How well do first-principles methods describe LaB4 (P4/mbm)?

Lattice constant c. Calculations give 4.233 Å with BLYP, 4.175 Å with optB86b-vdW, 4.163 Å with HSE06, 4.187 Å with r²SCAN, 4.167 Å with vdW-DF-cx, 4.126 Å with LDA, 4.182 Å with GGA-PBE, 4.249 Å with vdW-DF2, 4.181 Å with r2SCAN+rVV10, 4.151 Å with GGA-PBEsol, 4.177 Å with r2SCAN0, 4.17 Å with PBE0, 4.179 Å with SCAN and 4.13 Å with HSE06+D3. Experiment gives 4.181 Å (UB4 type, powder, 298 K, X-ray diffraction) and 4.181 Å.

Lattice constant a. Calculations give 7.341 Å with B3LYP, 7.299 Å with r2SCAN+D4, 7.293 Å with HSE06, 7.212 Å with LDA, 7.305 Å with r2SCAN0, 7.343 Å with revPBE, 7.264 Å with GGA-PBEsol, 7.293 Å with PBE0, 7.31 Å with GGA-PBE, 7.28 Å with revTPSS, 7.321 Å with r²SCAN, 7.294 Å with r2SCAN+D3, 7.314 Å with r2SCANh and 7.335 Å with rVV10. Measurements give 7.324 Å.